GaIn5Sb6 in Pmm2 | r2SCAN | calculated energy of the lowest unoccupied state relative to the highest occupied state: 0.015 eV
Co3Hf2Mn in R-3m, neutral hafnium-site vacancy, calculated in a cell of 24 atoms | PBEsol+DMFT | maximum PM-phase persistent d-shell moment: 2.115 μB | max. d-shell μ_inst: 2.749 μB
Ag2AlGaTe4 in I-4 | PBEsol (remark: doubtful) | mean electronic dielectric constant ε∞: 10.87 | isotropically averaged refractive index n(λ → ∞): 3.296
GeTe in P4/m | r2SCAN | atomic volume: 32.6 Å^3/atom; vs expt.: GeTe (Fm-3m): volume = 27.16 Å³/atom (diffraction)
chalcopyrite-type CuN2P, bismuth on the copper site, sublattice concentration 1/8 | SevenNet-l3i5 (machine-learned potential) | substitutional energy: 3.36 eV
Ag6GaSn in P4/mmm, lead on the silver site (next to 8 Ag and 4 Ga), sublattice concentration 1/24 | r2SCAN | cell length a: 4.216 Å | lattice parameter c: 8.268 Å | mean dopant-site bond length (CN = 12): 3.031 Å | ΔV/V (per-atom volumes): 2.723 %
YNi2Ge, (10-10) film, about 10 Å thick (on the ordered crystal's own axes) | r2SCAN | work function Φ: 3.34 eV
CdHgSe3Zn in P1, neutral zinc-site vacancy (site 1 of 2), calculated in a cell of 24 atoms | r²SCAN0 (remark: doubtful) | net magnetic moment of the simulation cell (spin only): 0.500 μB | highest spin moment of any atom: 0.145 μB